When rhombohedral AlInSe2 (No. 160) is calculated with DFT-HSE06, the computed band gap is 0.19 eV.
We ran DFT-HSE06 on Cd5SSeTe3 (R3m) and found that its computed band gap is 0.99 eV.
When tetragonal AuGaS2 (No. 122) is calculated with DFT-r2SCAN, the computed band gap is 0.33 eV.
When LuZrSi2 (Amm2) is calculated with DFT-HSE06, the computed band gap is 0.00 eV.
We ran DFT-HSE06 on monoclinic Sr3Ca3HfO8 (No. 12) (uniaxial strain ∥ [001]: -1%) and found that its computed band gap is 5.51 eV.
When Ge4H8N2S2 (C2/c) is calculated with HLE16, the computed band gap is 3.32 eV.
When trigonal bismuth thiobromide (No. 156) is calculated with HSE06+D3(BJ), the computed band gap is 2.32 eV. In experiments on BiSBr (SbSI type, Pnma), the band gap is 1.88 eV.
We ran r²SCAN+D3(BJ) on Ti2SnPtS8 (P2/m) (-1% biaxial strain in the (001) plane) and found that its computed band gap is 0.20 eV.
We ran HISS on orthorhombic NbNiSi3 (No. 65) and found that its computed band gap is 0.00 eV.
When Ga6P4SbAs (C222) is calculated with vdW-DF-C09, the computed band gap is 0.71 eV.
When orthorhombic benzene (C6H6) (+2.25% biaxial strain in (010), no Poisson relaxation) is calculated with HSE06+D3(BJ) (remark: doubtful: the cell isn't fully relaxed), the computed band gap is 5.53 eV. Experiment gives unstrained C6H6 (Pbca) a band gap of 7.6 eV (lower end of the quoted range of measured gaps).
We ran rVV10 on C26H12Se8 (P-1) (on the lattice of C26H12S8) and found that its computed band gap is 1.05 eV.
When orthorhombic VMoWReSe8 (No. 25) is calculated with HSEsol+SOC, the computed band gap is 0.00 eV.
When γ-glycine (C2H5NO2) (P31) is calculated with HSE06+D3, the computed band gap is 6.94 eV. Experiment gives it an optical gap of 4.86 eV (UV-vis transmission).
When tetragonal GdMnSi (No. 129) (+1% biaxial strain in (100), no Poisson relaxation) is calculated with DFT-r2SCAN, the computed band gap is 0.00 eV.
We ran GLLB-SC on monoclinic ditellurium iodide (No. 12) and found that its computed band gap is 0.83 eV. Experimentally, Te2I (phase not stated) has a band gap of 0.69 eV (single crystal, thermal gap from conductivity, electrical conductivity vs temperature).